Calculated properties

cubic Cs4Cl3Br (Pm-3m, cubic) / HSE06 / calculated widest gap near the Fermi level: 5.772 eV / calculated gap between filled and empty levels: 5.772 eV
4H-SiC (P63mc) / M08-SO / calculated widest gap near the Fermi level: 5.683 eV / calculated gap between filled and empty levels: 5.683 eV; vs measured: band gap = 3.27 eV (4H, indirect, exciton gap)
orthorhombic nickel orthovanadate (Cmce, orthorhombic) / HSEsol / calculated widest gap near the Fermi level: 3.343 eV / calculated gap between filled and empty levels: 3.343 eV / largest spin moment on one atom: 1.713 μB; vs measured: band gap = 2.29 eV (Kagome staircase, single crystal, 300 K, optical absorption), ordered moment = 2.4 μB (single crystal, for Ni, 0.1 K, single-crystal neutron diffraction)
triclinic Al2Ga2P3As (P1, triclinic), neutral Ga-on-P antisite (GaP) (site 6 of 6), simulation box of 32 atoms / PBEsol+D3(BJ) (remark: doubtful: the moment doesn't fit the electron count, so bands are partly filled on this k-mesh) / calculated widest gap near the Fermi level: 0.433 eV / calculated gap between filled and empty levels: 0.000 eV
trigonal AlGaTeSe (P3m1, trigonal), neutral Te-on-Se antisite (TeSe) (site 1 of 4), simulation box of 48 atoms / DD-PBE0 / calculated widest gap near the Fermi level: 1.429 eV / calculated gap between filled and empty levels: 1.429 eV
SrInGeH (P3m1) / HSE06 / calculated widest gap near the Fermi level: 0.938 eV / calculated gap between filled and empty levels: 0.938 eV
K2BaSnI6 (R3), substitutional rubidium on the potassium site (site 1 of 2), 1 in 6 / SCAN0 / calculated widest gap near the Fermi level: 4.472 eV / calculated gap between filled and empty levels: 4.472 eV
tetragonal Al2InAg3Se6 (I-4, tetragonal) / PBEsol / calculated widest gap near the Fermi level: 0.628 eV / calculated gap between filled and empty levels: 0.628 eV